Calculated properties

r2SCAN+rVV10 gives CaThBr$_6$ (Pmma, no. 51) a net magnetization of 0.00 μB per atom.

DFT-HSE06 gives RbAgSe$_4$ (P2$_1$2$_1$2$_1$, no. 19) a calculated min. direct gap of 1.95 eV and a calculated energy gap including spin-orbit interaction of 1.92 eV. As measured, it has a band gap of 1.58 eV (optical diffuse reflectance).

DFT-r2SCAN predicts that the La$_3$AuCl$_3$(100) surface (I4$_1$32, no. 214) has a molecular CH$_4$ adsorption energy (DFT, r2SCAN) of -0.23 eV.

the study of doping limits (r2SCAN+rVV10, against HSE06's band edges) gives Rb$_2$CdSnTe$_4$ (I$\bar{4}$2m, no. 121) an n-type doping limit below the conduction band minimum of -0.31 eV.

derived from HSE06, and from the study of doping limits (r2SCAN, against HSE06's band edges) predicts that Ca$_4$TiN$_4$ (P$\bar{1}$, no. 2) has a Fermi energy range ΔE$_F$ between the two doping limits of 2.75 eV.

r2SCAN+rVV10 predicts that the MgHgSnSe$_4$(105) surface (I$\bar{4}$, no. 82) has a surface energy of 0.54 J m⁻².

DFT-r2SCAN predicts that TcPt$_8$ (I4/mmm, no. 139) has a net magnetization of 0.31 μB per atom.

r2SCAN+rVV10 predicts that Ba$_6$ZrS$_8$ (Fm$\bar{3}$m, no. 225) has a calculated band gap of 2.56 eV.

r2SCAN+rVV10 gives the K$_6$CdBr$_8$(100) surface (Fm$\bar{3}$m, no. 225) a semilocal EA of 2.39 eV and an IE (semilocal DFT) of 6.38 eV.

DFT-r2SCAN gives the LiLaCuGe$_2$(103) surface (I$\bar{4}$m2, no. 119) (remark: on the LiGe side of (103), N next to La, H to Ge and Li) an E$_{ads}$(dissociated NH$_3$, adjacent fragments, r2SCAN) of -0.72 eV.

r2SCAN+rVV10 gives Ag2HgGeTe4 (I-4) a calculated band gap of 0.10 eV.

DFT-r2SCAN predicts that the PdTe$_5$(10$\bar{1}$) surface (P2/m, no. 10) has a surface energy of 0.25 J m⁻².